First-principles data

* Pb2GeSiO8 [Cmm2, orthorhombic]: r²SCAN+D3(BJ) (remark: doubtful: it includes the strain energy of another functional's geometry) enthalpy of formation -1.63 eV/atom
* ordered Cd0.5Zn0.5Te [P3m1, trigonal]: DFT (PBEsol) density ρ 5.788 g/cm3, average nearest-neighbour interatomic distance 2.681 Å, lattice parameter along the a axis 4.424 Å, cell length c 7.328 Å, mean distance between the tellurium site and the 4 closest atoms 2.725 Å
* GdNiBi [F-43m, cubic]: MACE-MPA-0 (machine-learned potential) Hill shear modulus 47.55 GPa, Young's modulus E in the Hill approximation 122.0 GPa, C11 177.3 GPa, C12 51.34 GPa, C44 39.36 GPa, Poisson's ratio (Voigt–Reuss–Hill average) 0.282
* GeSiO4 [P-421m]: HSE06@PBE theoretical bandgap 4.96 eV
* Dy3FeGaSe7 [P63, hexagonal]: DFT (PBE) enthalpy of formation -1.56 eV/atom
* berlinite aluminium phosphate, +1.2% shear, axes [1-100] and [11-20]: HSE06@PBE theoretical lowest direct bandgap 7.568 eV
* γ-cobalt orthosilicate, (001) in-plane biaxial strain of -3%: DFT (PBE) volume per atom 9.4 A^3/atom [observed: unstrained Co2SiO4 (Pnma): volume 10.57 Å³/atom (diffraction)]
* calcite lutetium borate [R-3c, rhombohedral], (0001) in-plane biaxial strain of +1%: DFT (PBEsol) theoretical bandgap 4.99 eV
* PbMgSeTe [R3m], on the lattice of PbCdSeTe: r2SCAN meta-GGA lowest Γ-point phonon frequency excluding acoustic modes (imaginary reported as negative) 49.66 cm-1
* InB5N6 [P3m1]: DFT (PBE) volume per atom 7.4 A^3/atom
* orthorhombic strontium stannate [Pnma, orthorhombic], +1% uniaxial strain parallel to [010]: rigid-ion Morse (force field) volume per atom 13.4 A^3/atom [observed: unstrained SrSnO3 (Pnma): volume 13.13 Å³/atom (diffraction)]
* Mo4Se3Te5 [Pm], at 2 GPa: r²SCAN+D3(BJ) (remark: doubtful: the average over energy may be far from the value at the Fermi level itself, and can even change the other way) density of states within about 0.4 eV of the Fermi energy 0.292 states/eV per atom
* Tl2MgZnH6 [Fm-3m, cubic]: PET-OMat-S (machine-learned potential) Hill shear modulus 19.89 GPa, Young's modulus E in the Hill approximation 51.92 GPa, C11 62.69 GPa, C12 35.34 GPa, C44 25.56 GPa
* ordered AlAs0.5Sb0.5 [P-4m2, tetragonal], lattice parameters set to Ga2AsSb values: PET-MAD-S 1.6 (machine-learned potential) incompressibility 61 GPa
* Zr4Se4TeS3, freestanding sheet: DFT (PBEsol) (remark: doubtful) electron affinity χ 5.26 eV
* ZnSnO3 [Pnma]: DFT (PBE) theoretical bandgap 1.04 eV [observed: ZnSnO3 (phase not stated): band gap 3.5 eV (1e+20 carriers per cm³)]
* Na2MnFeF6 [C2/m, monoclinic]: r2SCAN meta-GGA (remark: not the ground state) maximum atom-resolved spin moment 4.272 Bohr magnetons
* α-silicon nitride [P31c, trigonal]: rSCAN theoretical lowest direct bandgap 5.332 eV [observed: optical gap 5.6 eV (powder, diffuse reflectance edge)]
* Ba2ZrTiO6 [Amm2, orthorhombic], (001) in-plane biaxial strain of +2%: DFT (PBE) hole eff. mass (directional harmonic avg.) 1.303 m_0, E(ε) − E(0) 10.05 meV per atom, average in-plane stress (tensile positive) 5.282 GPa
* LaPt5 [P6/mmm, hexagonal], (0001) in-plane biaxial strain of -3%: DFT (PBE) (remark: doubtful) density of states within about 0.2 eV of the Fermi energy 0.613 states/eV per atom
* cubic perovskite SrVO3, at 12 GPa: SevenNet-l3i5 (machine-learned potential) Hill shear modulus 54.55 GPa, Young's modulus E in the Hill approximation 152.9 GPa, C11 297.2 GPa, C12 240.1 GPa, C44 84.01 GPa, Poisson's ratio (Voigt–Reuss–Hill average) 0.402 [observed: SrVO3 (Pm-3m) at ambient pressure: shear modulus 90 GPa, Young's modulus 224 GPa]
* LiBiO3 [R-3c], +1% biaxial strain in the (0001) plane: PBEsol+D3 theoretical bandgap 0.39 eV [observed: unstrained LiBiO3 (Pccn): optical gap 1.8 eV (diffuse reflectance)]
* GePbCSn [Pmm2, orthorhombic]: DFT (PBEsol) density of states within about 0.2 eV of the Fermi energy 0.285 states/eV per atom, Fermi velocity averaged over the Fermi surface 6.445 10⁵ m/s
* Mo4InSe8 [F-43m, cubic]: PET-OMat-S (machine-learned potential) (remark: without LO-TO splitting) top zone-centre optical mode 312 cm-1